DFT results

Task: estimate the MACE-MPA-0 (machine-learned potential) result for In2Ga3AsBi4 in R3m (remark: without LO-TO splitting).
Answer: highest phonon wavenumber at q = 0 (without LO–TO splitting) 186 cm^-1

Task: estimate the DFT-PBEsol result for AuIrS₂ in R3̄m, No. 166 (remark: without LO-TO splitting).
Answer: highest phonon wavenumber at q = 0 (without LO–TO splitting) 460 cm^-1

Task: estimate the PET-OMAD-S (machine-learned potential) result for Al₄NAs₃ in Amm2, No. 38 (+3% biaxial strain in (010), no Poisson relaxation) (remark: without LO-TO splitting).
Answer: highest phonon wavenumber at q = 0 (without LO–TO splitting) 534 cm^-1

Task: estimate the DFT-PBEsol result for CaLaNiCu in Amm2, No. 38 (-1.5% axial strain in the [001] direction) (remark: without LO-TO splitting).
Answer: highest phonon wavenumber at q = 0 (without LO–TO splitting) 185 cm^-1

Q: What does DFT-r2SCAN give for In₃Ga₂As₄Sb in R3m, No. 160 (remark: without LO-TO splitting)?
A: The highest phonon wavenumber at q = 0 (without LO–TO splitting) is 250 cm^-1.

Task: estimate the PBE0 result for AgCd₂InS₄ in I4̄2m, No. 121 (at p = 3 GPa) (remark: without LO-TO splitting).
Answer: highest phonon wavenumber at q = 0 (without LO–TO splitting) 336 cm^-1

Q: What does DFT-HSE06 give for LiCu₃TiTe₄ in P4̄3m, No. 215 (remark: without LO-TO splitting)?
A: The highest phonon wavenumber at q = 0 (without LO–TO splitting) is 297 cm^-1.

Q: What does SevenNet-0 (machine-learned potential) give for LaScIn₄ in P6/mmm, No. 191 (remark: without LO-TO splitting)?
A: The highest phonon wavenumber at q = 0 (without LO–TO splitting) is 131 cm^-1.

Q: What does DFT-PBEsol give for YScAg₂ in P4/mmm, No. 123 (remark: without LO-TO splitting)?
A: The highest phonon wavenumber at q = 0 (without LO–TO splitting) is 199 cm^-1.

Q: What does DFT-HSE06 give for CdZn₄Se₄Te in Imm2, No. 44 (remark: without LO-TO splitting)?
A: The highest phonon wavenumber at q = 0 (without LO–TO splitting) is 229 cm^-1.

In the lab, N2 (Pa-3) at ambient pressure shows a highest zone-centre phonon of 2328 cm⁻¹ (Raman).
Task: estimate the rVV10 result for N in P63/mmc (at 1.5 GPa) (remark: without LO-TO splitting).
Answer: highest phonon wavenumber at q = 0 (without LO–TO splitting) 2420 cm^-1

Q: What does DFT-r2SCAN give for K₃TaSe₃S in Cm, No. 8 (remark: without LO-TO splitting)?
A: The highest phonon wavenumber at q = 0 (without LO–TO splitting) is 431 cm^-1.

Task: estimate the DFT-PBEsol result for Ga₂S₂Se in Cc, No. 9 (-2% (001) biaxial strain) (remark: without LO-TO splitting).
Answer: highest phonon wavenumber at q = 0 (without LO–TO splitting) 390 cm^-1

Task: estimate the DFT-PBEsol result for LaFe2Ge2 in I4/mmm (+1.6% uniaxial strain along [100], other dimensions held) (remark: without LO-TO splitting).
Answer: highest phonon wavenumber at q = 0 (without LO–TO splitting) 313 cm^-1

Task: estimate the DFT-PBEsol result for Na₃ScP₂O₈ in C2/m, No. 12 (remark: without LO-TO splitting).
Answer: highest phonon wavenumber at q = 0 (without LO–TO splitting) 1152 cm^-1

Task: estimate the DFT-r2SCAN result for TiPd₇ in Fm3̄m, No. 225 (-1.5% (001) biaxial strain) (remark: without LO-TO splitting).
Answer: highest phonon wavenumber at q = 0 (without LO–TO splitting) 240 cm^-1

Q: What does DFT (LDA) give for ScRh₂In in Fm3̄m, No. 225 (remark: without LO-TO splitting)?
A: The highest phonon wavenumber at q = 0 (without LO–TO splitting) is 239 cm^-1.

Q: What does EAM (force field) give for Fe2Pt2Al in C2/m (remark: without LO-TO splitting)?
A: The highest phonon wavenumber at q = 0 (without LO–TO splitting) is 300 cm^-1.

As measured, unstrained AgGaS2 (I-42d) has a highest zone-centre phonon of 368 cm⁻¹ (a transverse E mode).
Task: estimate the MACE-MPA-0 (machine-learned potential) result for tetragonal AgGaS₂ (+2.4% uniaxial deformation along [110], cell otherwise fixed) (remark: without LO-TO splitting).
Answer: highest phonon wavenumber at q = 0 (without LO–TO splitting) 316 cm^-1

Q: What does DFT-r2SCAN give for BaVBiO₆ in P312, No. 149 (remark: without LO-TO splitting)?
A: The highest phonon wavenumber at q = 0 (without LO–TO splitting) is 671 cm^-1.

Q: What does DFT-HSE06 give for TaNiCuAl in F-43m (remark: without LO-TO splitting)?
A: The highest phonon wavenumber at q = 0 (without LO–TO splitting) is 289 cm^-1.

Q: What does DFT-HSE06 give for LaAuS₂ in Pmma, No. 51 (remark: without LO-TO splitting)?
A: The highest phonon wavenumber at q = 0 (without LO–TO splitting) is 345 cm^-1.

Task: estimate the r²SCAN+D3(BJ)-ATM result for SrMgOTe in P6₃mc, No. 186 (remark: without LO-TO splitting).
Answer: highest phonon wavenumber at q = 0 (without LO–TO splitting) 655 cm^-1

Task: estimate the DFT-PBEsol result for Ga₂InSb₂ in P3̄m1, No. 164 (remark: without LO-TO splitting).
Answer: highest phonon wavenumber at q = 0 (without LO–TO splitting) 155 cm^-1